First-principles data

Calculations on Sn2Te2Se (space group R-3m) with r2SCAN+rVV10 yield a ΔEf of -0.30 eV/atom.
Calculations on InAg4Mg (space group C2/m) with r²SCAN yield a ΔEf of -0.11 eV/atom.
With HSE06+D3, we obtain for InSbTe4 (space group C2/m) a ΔEf of -0.13 eV/atom.
Calculations on Ag5YSr2Se6 (space group C2/m) with r²SCAN yield a ΔEf of -1.15 eV/atom.
Calculations on Ag3PtK2 (space group R-3m) with r²SCAN yield a ΔEf of -0.09 eV/atom.
With r²SCAN, we obtain for Al3Tc4 (space group I4/mmm) a ΔEf of -0.45 eV/atom.
With r²SCAN, we obtain for Y2PS (space group R-3m) a ΔEf of -2.15 eV/atom.
Calculations on barium hydride (BaH2) (space group Pnma) with optB86b-vdW yield a ΔEf of -0.61 eV/atom. Experimentally, it has a formation enthalpy of -178.7 kJ/mol (single crystal, 298 K).
Calculations on ZnCd2S3 (space group Cmc21) with r²SCAN yield a ΔEf of -0.87 eV/atom.
With r²SCAN, we obtain for In3Zr5C (space group P63/mcm) a ΔEf of -0.55 eV/atom.
Calculations on SnTl2O3 (space group Pnma) with r²SCAN yield a ΔEf of -1.29 eV/atom.
With r²SCAN, we obtain for calcium-ferrite-type CaCr2O4 a ΔEf of -2.73 eV/atom. Experiment gives it a formation enthalpy of -1830 kJ/mol, or -2.71 eV/atom (298 K, thermochemical tables).
With r2SCAN+U, we obtain for FeNiCsF6 (space group Imma) a ΔEf of -2.69 eV/atom.
Calculations on Sn3Co2Fe (space group Pmma) with r²SCAN yield a ΔEf of 0.07 eV/atom.
Calculations on LaCF (space group C2/m) with rev-vdW-DF2 yield a ΔEf of -2.09 eV/atom.
Calculations on ditellurium pentoxide (Te2O5) (space group P21) with r²SCAN yield a ΔEf of -1.00 eV/atom.
With r²SCAN, we obtain for NiMg4La (space group P-62m) a ΔEf of -0.12 eV/atom.
With HSE06, we obtain for Ga3Ag3SiSe8 (space group P-4) a ΔEf of -0.57 eV/atom.
Calculations on Tm2TeO6 (space group P42/mnm) with r²SCAN yield a ΔEf of -2.79 eV/atom.
With r²SCAN, we obtain for Mn6ScSi6 (space group P6/mmm) a ΔEf of -0.43 eV/atom.
Calculations on SnHgAg2TeSe3 (space group Cm) with r²SCAN yield a ΔEf of -0.26 eV/atom.
With r²SCAN, we obtain for Ga2PdMg4 (space group Cmmm) a ΔEf of -0.32 eV/atom.
Calculations on Te2Se (space group P63mc) with r²SCAN yield a ΔEf of 0.05 eV/atom.
Calculations on TlTi3S6 (space group P-3m1) with r²SCAN yield a ΔEf of -1.39 eV/atom.
With r2SCAN+U, we obtain for IrV3O9 (space group C2/c) a ΔEf of -2.03 eV/atom.
Calculations on MoCa3O6 (space group P21/c) with r²SCAN yield a ΔEf of -2.93 eV/atom.
Calculations on Pd3Se2 (space group R32) with r²SCAN yield a ΔEf of -0.31 eV/atom.
With r2SCAN+U, we obtain for MnCrTiP3O12 (space group R3c) a ΔEf of -2.63 eV/atom.
With r²SCAN, we obtain for ordered CaMg0.5Zn0.5 (space group Cmcm) a ΔEf of -0.17 eV/atom.
With r²SCAN, we obtain for Sc2Sr (space group I4/mmm) a ΔEf of 0.26 eV/atom.
With r2SCAN+U, we obtain for CuNi3O4 (space group Cmmm) a ΔEf of -1.09 eV/atom.
With r²SCAN, we obtain for schafarzikite-type NiSb2O4 a ΔEf of -1.36 eV/atom.